Computed values

Calculations on MgAl2HfO6 (R32) with GGA-PBE (remark: doubtful) yield a computed band gap of 3.76 eV. In experiments on unstrained HfO2 (monoclinic, P21/c), the band gap is 5.8 eV. With GGA-PBE, we obtain for monoclinic hafnium oxide (P2_1/c) (-1.5% uniaxial strain along [100]) a computed band gap of 3.98 eV. As measured, SiO2 (phase not stated) has a band gap of 9.0 eV (300 K). Calculations on SiO2 (Cc) with LAK yield a computed band gap of 5.81 eV. Measurements on LiInO2 (tetragonal, I41/amd) at ambient pressure find a band gap of 4.0 eV (powder, UV-vis diffuse reflectance). Calculations on lithium indium oxide (LiInO2) (P6_3/mmc) (at 4 GPa) with PBE0@PBE yield a computed band gap of 4.06 eV. As measured, unstrained HfS2 (P-3m1) has a band gap of 1.96 eV. With HSE06@PBE, we obtain for 1T-hafnium disulfide (P-3m1) (+2% uniaxial strain along [1-100]) a computed band gap of 1.73 eV. Experimentally, SnS2 (P-3m1) has a band gap of 2.2 eV (n-type). With DFT-LDA, we obtain for berndtite (tin disulfide) (P-3m1) (-0.5% uniaxial strain along [1-100]) a computed band gap of 1.02 eV. As measured, unstrained BN (hexagonal, P63/mmc) has a band gap of 6.4 eV (approximate). Calculations on h-BN (P63/mmc) (+1% biaxial strain in the (0001) plane, other dimensions held) with LDA (VWN) yield a computed band gap of 3.29 eV. Calculations on Mg4As2O9 (P-3c1) (-2.4% biaxial strain in the (0001) plane) with HSE06+D3(BJ) yield a computed band gap of 5.19 eV. With B3LYP, we obtain for AuCo4GaS8 (F-43m) a computed band gap of 1.86 eV. With GGA-PBEsol, we obtain for Mg2ZnO3 (P-3m1) (-1% biaxial strain in the (11-20) plane) a computed band gap of 3.12 eV. With GGA-PBEsol, we obtain for InAlTe2 (R-3m) (-1.2% uniaxial strain along [11-20]) a computed band gap of 0.00 eV. With HSEsol, we obtain for Al5P3As2 (R3m) a computed band gap of 1.96 eV. Calculations on a free-standing 2D crystal of Mg2SnBr6 (-1.5% biaxial strain in its plane) with GGA-PBEsol yield a computed band gap of 2.85 eV. Experiment gives KHgAs (P63/mmc) a band gap of 0.14 eV (single crystal, thermal activation fit of resistivity). Calculations on KHgAs (P63/mmc) with GGA-PBEsol yield a computed band gap of 0.00 eV. Calculations on RuCoSnAl (P4mm) (-1% biaxial strain in the (001) plane) with GGA-PBE yield a computed band gap of 0.00 eV. Calculations on indium niobate (InNbO4) (P-4m2) (at 6 GPa) with r²SCAN yield a computed band gap of 2.35 eV.